DFT results

1. TaPt6Ga in Amm2: r²SCAN density 19.19 g/cm³, mean distance to the nearest neighbour 2.751 Å, lattice constant a 7.874 Å, lattice constant b 5.591 Å, lattice constant c 16.76 Å
2. Ag3Sb2 in Ibam, #72: r²SCAN density 8.325 g/cm³, mean distance to the nearest neighbour 2.811 Å, lattice constant a 6.773 Å, lattice constant b 11.43 Å, lattice constant c 5.842 Å, mean distance from the Ag site to its 10 nearest neighbours 3.066 Å
3. CeAgAuGa2 in P4/nmm: PBEsol density 9.814 g/cm³, mean distance to the nearest neighbour 2.673 Å, lattice constant a 4.374 Å, lattice constant c 10.34 Å, mean distance from the Ce site to its 16 nearest neighbours 3.357 Å
4. CoPtNi2Si4 in I4mm, #107: PBEsol density 8.427 g/cm³, mean distance to the nearest neighbour 2.305 Å, lattice constant a 3.670 Å, lattice constant c 14.16 Å, mean distance from the Si site to its first shell of neighbours 2.664 Å
5. MgCuAgI4 in Aem2, #39: HSE06 density 4.593 g/cm³, mean distance to the nearest neighbour 2.707 Å, lattice constant a 9.092 Å, lattice constant b 8.975 Å, lattice constant c 12.47 Å
6. Ta3Fe2Au in P4/mmm: PBEsol density 15.87 g/cm³, mean distance to the nearest neighbour 2.643 Å, lattice constant a 2.892 Å, lattice constant c 10.66 Å, mean distance from the Ta site to its first shell of neighbours 2.787 Å
7. Ta2O5 in C2/m, at 3 GPa: HSE06 density 7.958 g/cm³, mean distance to the nearest neighbour 1.910 Å, shortest distance from Ta to its first shell of neighbours 1.891 Å, longest distance from Ta to its first shell of neighbours 2.059 Å, change in volume -27.01 %; vs experimental value: Ta2O5 (phase not stated) at ambient pressure: density = 8.2 g/cm³ (given as specific gravity)
8. LaY2Zn6Al6 in Fmmm: PBEsol density 5.261 g/cm³, mean distance to the nearest neighbour 2.599 Å, lattice constant a 5.805 Å, lattice constant b 10.85 Å, lattice constant c 17.46 Å, mean distance from the La site to its 16 nearest neighbours 3.285 Å
9. Ba4SbTe2I in F222: HSE06 density 4.944 g/cm³, mean distance to the nearest neighbour 3.454 Å
10. SrCaPd2Cd4Si2 in C2: r²SCAN density 6.442 g/cm³, mean distance to the nearest neighbour 2.686 Å, lattice constant a 6.169 Å, lattice constant b 11.46 Å, lattice constant c 6.172 Å, β of the conventional cell 91.25 °
11. NiAu2In3 in P3m1, #156: PBEsol density 10.93 g/cm³, mean distance to the nearest neighbour 2.678 Å, lattice constant a 3.492 Å, lattice constant c 11.47 Å, mean distance from the Au site to its 12 nearest neighbours 3.102 Å
12. CdMnAu2 in Fm-3m: PBEsol density 13.72 g/cm³, mean distance to the nearest neighbour 2.805 Å, lattice constant a 6.477 Å, mean distance from the Cd site to its 8 nearest neighbours 2.805 Å
13. ScSbLa2O6 in R3, #146: r²SCAN density 6.228 g/cm³, mean distance to the nearest neighbour 2.161 Å, lattice constant a 6.032 Å, lattice constant c 27.44 Å, mean distance from the La site to its 6 nearest neighbours 2.486 Å
14. ZrNbInC in P-3m1, #164: r²SCAN density 7.568 g/cm³, mean distance to the nearest neighbour 2.447 Å, lattice constant a 3.274 Å, lattice constant c 14.70 Å, mean distance from the Zr site to its 3 nearest neighbours 2.274 Å
15. PbBi4S7 in Cm, #8: r2SCAN+rVV10 density 6.733 g/cm³, mean distance to the nearest neighbour 2.759 Å, lattice constant a 13.80 Å, lattice constant b 4.008 Å, lattice constant c 11.63 Å, β of the conventional cell 103.5 °; vs experimental value: PbBi4S7 (cannizzarite (bonchevite)): density = 6.611 g/cm³ (pycnometer)
16. HfFeSi in P4/nmm, #129: r²SCAN density 9.764 g/cm³, mean distance to the nearest neighbour 2.436 Å, lattice constant a 3.819 Å, mean distance from the Hf site to its 10 nearest neighbours 2.797 Å
17. SrAg2SnSe4 in I-42m: r²SCAN density 5.659 g/cm³, mean distance to the nearest neighbour 2.677 Å, lattice constant a 7.308 Å, lattice constant c 8.109 Å, mean distance from the Sr site to its 4 nearest neighbours 3.340 Å
18. Zr4Se5S3 in Pm, #6: r2SCAN+D3(BJ) density 4.755 g/cm³, mean distance to the nearest neighbour 2.609 Å, lattice constant a 6.480 Å, lattice constant b 3.745 Å, lattice constant c 12.49 Å, β of the conventional cell 99.50 °
19. BaLa2N2 in I4/mmm: r²SCAN density 5.438 g/cm³, mean distance to the nearest neighbour 2.746 Å, lattice constant a 4.620 Å, lattice constant c 12.68 Å, mean distance from the La site to its 4 nearest neighbours 2.452 Å
20. In5AlSb6 in P3m1, #156: r²SCAN density 5.387 g/cm³, mean distance to the nearest neighbour 2.793 Å, lattice constant a 4.591 Å, lattice constant c 22.48 Å, mean distance from the Sb site to its 4 nearest neighbours 2.812 Å
21. Au3Ag4Cu2In3 in P3m1, #156: r²SCAN density 11.53 g/cm³, mean distance to the nearest neighbour 2.797 Å, lattice constant a 3.050 Å, lattice constant c 26.71 Å, mean distance from the In site to its 12 nearest neighbours 2.965 Å
22. PbHg6Te7 in R3m, #160: PBEsol density 7.540 g/cm³, mean distance to the nearest neighbour 2.845 Å, lattice constant a 4.627 Å, lattice constant c 82.10 Å, mean distance from the Hg site to its 4 nearest neighbours 2.830 Å
23. Au7Ni3 in C2/m, #12: r²SCAN density 16.68 g/cm³, lattice constant a 14.19 Å, mean distance from the Au site to its 12 nearest neighbours 2.808 Å
24. Sn4Zn4Te3Se5 in Cmm2, #35, Cmm2 site ordering, fraction of unlike pairs = 25%: r2SCAN+rVV10 density 5.578 g/cm³, mean distance to the nearest neighbour 2.698 Å, lattice constant a 8.620 Å, lattice constant b 8.805 Å, lattice constant c 11.88 Å
25. ZnHgSSe in P2/m, #10: r²SCAN density 7.752 g/cm³, mean distance to the nearest neighbour 2.677 Å, lattice constant a 6.633 Å, lattice constant b 3.869 Å, lattice constant c 6.643 Å, β of the conventional cell 108.7 °
26. Na2LiCa6N3Te3 in C2/m: r²SCAN density 3.685 g/cm³, mean distance to the nearest neighbour 2.517 Å, lattice constant a 11.46 Å, lattice constant b 6.855 Å, lattice constant c 8.253 Å, β of the conventional cell 93.06 °
27. CsLaZnF6 in P312, #149: PBEsol density 3.932 g/cm³, mean distance to the nearest neighbour 2.188 Å, lattice constant a 5.922 Å, lattice constant c 6.273 Å, mean distance from the La site to its 6 nearest neighbours 2.321 Å
28. In2Al5As4Bi3 in R3m, #160: r²SCAN density 5.430 g/cm³, mean distance to the nearest neighbour 2.565 Å, lattice constant a 4.293 Å, lattice constant c 74.21 Å, mean distance from the Bi site to its 4 nearest neighbours 2.752 Å
29. Ti2CSi MAX phase: r²SCAN density 4.374 g/cm³, mean distance to the nearest neighbour 2.259 Å, lattice constant a 3.051 Å, lattice constant c 12.79 Å, mean distance from the Si site to its 12 nearest neighbours 2.866 Å; vs experimental value: a = 3.047, c = 12.804 Å (powder XRD)
30. Zn2SnSiBi4 in I-4, #82: r²SCAN density 7.087 g/cm³, mean distance to the nearest neighbour 2.739 Å, lattice constant a 6.392 Å, lattice constant c 12.77 Å, mean distance from the Bi site to its 4 nearest neighbours 2.770 Å
31. WCo5 in Cmmm, #65: r²SCAN density 11.73 g/cm³, mean distance to the nearest neighbour 2.464 Å, lattice constant a 3.521 Å, lattice constant b 10.84 Å, lattice constant c 3.548 Å, mean distance from the Co site to its 12 nearest neighbours 2.513 Å
32. GaAlS2 in P-6m2, #187: r2SCAN+D3(BJ) density 3.099 g/cm³, mean distance to the nearest neighbour 2.314 Å, lattice constant a 3.565 Å, lattice constant c 15.66 Å, mean distance from the S site to its 3 nearest neighbours 2.314 Å